compound, space group, system, measured, method, V/N [Å³/atom]
Mn6IrFeN2, Fm-3m, -2.4% biaxial strain in the (001) plane, -, PET-OMat-S (machine-learned potential), 10.6
PbSi4Ge5, R3m, -, -, PET-OMat-S (machine-learned potential), 23.9
GeSiO4, P321, -, -, r2SCAN, 16.7
CeAl4, I4/mmm, -, -, rev-vdW-DF2+U, 20.2
cubic perovskite CsGeBr3, -, -, -, PET-OMat-S (machine-learned potential), 35.5
CaCdZnO3, P3m1, -1.5% biaxial strain in the (0001) plane, -, PBEsol, 14.8
HfW3Mo2N6, P-3m1, at 4 GPa, -, SevenNet-0 (machine-learned potential), 10.4
Sb2PI, P3m1, at 6 GPa, -, PBE+D3(BJ), 24.6
InAl2Sb3, I-4m2, -, -, RPBE, 32.8
Ba2YNbO6, Fm-3m, +0.75% biaxial strain in the (001) plane, unstrained Ba2YNbO6 (Fm-3m): volume = 14.99 Å³/atom (diffraction), r2SCAN, 15.3
SrFeAlO4, C2, -, -, PBE+U, 14.9
HfSnO4, Cmmm, -, -, PET-MAD-S 1.6 (machine-learned potential), 12.3
ordered HgSe0.5Te0.5, R3m, at 3 GPa, -, vdW-DF-cx, 30.7
TiTaC2, R-3m, -, -, PET-OMat-S (machine-learned potential), 10.7
A15 V3Ir, -, -, volume = 13.70 Å³/atom (diffraction), SevenNet-0 (machine-learned potential), 13.7
CdZn9, Amm2, -, -, r2SCAN, 15.0
Co4GeSn, P-6m2, -, -, MACE-MPA-0 (machine-learned potential), 12.7
ordered Zr0.5Hf0.5S1.5Se0.5, P3m1, -, -, PBE+D3(BJ), 22.3
BaSrNF, R3m, -, -, SevenNet-0 (machine-learned potential), 21.6
Sn4Si4C5Ge3, Pm, -, -, r2SCAN, 17.0
MoPI, P-6m2, at 1.5 GPa, -, LDA, 19.0
ordered GaAs0.25Sb0.75, R3m, +3% biaxial strain in the (0001) plane, -, PBE+D3(BJ), 28.9
Y2PbTiO6, R32, -, -, PBEsol, 14.6
SrRuO3, P4/mmm, -, SrRuO3 (Pnma): volume = 12.08 Å³/atom (diffraction), MACE-MPA-0 (machine-learned potential), 12.6